According to HSE06+D3, an ultrathin sheet of H2ILa (space group R-3m) (thickness 1 layer) has a theoretical smallest valence-to-conduction band gap at the same k-point of 3.470 eV.

At the DFT-PBEsol level, Mg2V2O7 (magnesium pyrovanadate) (space group C2/m) shows a V/N of 12.0 A^3/atom. Measurements on Mg2V2O7 (P-1) find a volume of 12.13 Å³/atom (diffraction).

At the r2SCAN+SOC level, a neutral indium vacancy (next to 2 Zn) in In2Sr2Zn (space group C2/m) (simulation box of 30 atoms) shows a density of states within about 0.4 eV of the Fermi energy of 0.621 states/eV per atom.

According to r2SCAN+D3(BJ), a germanium substitutional on oxygen (2-fold site) in ZnMoO4 (zinc molybdenum oxide) (space group P2/c) (doped with 6.25% germanium) has a total spin magnetic moment of the cell of 2 μ_B.

According to DFT-PBEsol, the (001) surface of Hf2Ti2N3 (space group C2/m) (15.2 Å film) has a density of states within about 0.2 eV of the Fermi energy of 0.575 states/eV per atom.

At the DFT-PBEsol level, a neutral copper vacancy in AgCu4Gd (space group F-43m) (simulation box of 24 atoms) shows a density of states within about 0.4 eV of the Fermi energy of 0.501 states/eV per atom, a spin polarization near the Fermi level of -10.24 %, a total spin magnetic moment of the cell of 28.8 μ_B and a maximum local spin moment of 7.016 μ_B.

At the r2SCAN+D3(BJ) level, an ultrathin sheet of MoReSe4 (space group Pmmn) (2-layer slab) shows a mean nearest-neighbor separation of 2.502 angstrom, a distance between the outermost atomic planes of 10.02 angstrom and an avg. interlayer spacing of 6.520 angstrom.

At the DFT-HSE06 level, the BGa4P5(11-20) surface (space group R3m) (t_film = 5.6 Å) shows a theoretical E_gap of 0.74 eV.

According to DFT-HSE06, the (010) surface of Hg3SeTe2 (space group Imm2) (20.3 Å film) (remark: doubtful: it includes the strain energy of another functional's geometry) has a surface formation energy of 0.11 J/m^2.

According to DFT-r2SCAN, the Al5NbTi2(100) surface (space group I4/mmm) (t_film = 7.8 Å) has a density of states within about 0.2 eV of the Fermi energy of 0.632 states/eV per atom.

According to r2SCAN+rVV10, Co2MnPb (space group Fm-3m) has a theoretical E_gap of 0.00 eV.

According to DFT-PBEsol, Mo2C (space group R-3m) has a density of states within about 0.2 eV of the Fermi energy of 0.542 states/eV per atom and an average band velocity magnitude at EF of 5.485 10⁵ m/s.

At the v2-sregTM level, the CuPY(11-20) surface (space group P-6m2) (t_film = 5.8 Å) shows an electron work function of 3.82 eV.

At the DFT-r2SCAN level, the Al5Fe4Ga(110) surface (space group P4/mmm) (t_film = 8.2 Å) shows a density of states within about 0.2 eV of the Fermi energy of 0.506 states/eV per atom, a spin polarization near the Fermi level of -21.96 % and a maximum local spin moment of 2.490 μ_B.

At the DFT-r2SCAN level, a neutral antimony vacancy in PdSbSr (space group I41md) (30 atoms per supercell, pure elements as reference) shows an energy of formation of 2.91 eV.

At the DFT-HSE06 level, the CrN5Ti4(110) surface (space group I4/mmm) (t_film = 8.4 Å) (remark: not the ground state) shows an electron work function of 2.79 eV.